When HfSiO4 [P2] is calculated with GGA-PBEsol (remark: doubtful), the formation enthalpy is -3.10 eV/atom. Measurements on HfSiO4 (I41/amd) find a formation enthalpy of -2050 kJ/mol (powder, 298 K, drop solution calorimetry). When rhombohedral GeSb2S2Te2 [R3m] is calculated with r2SCAN+rVV10, the formation enthalpy is -0.12 eV/atom.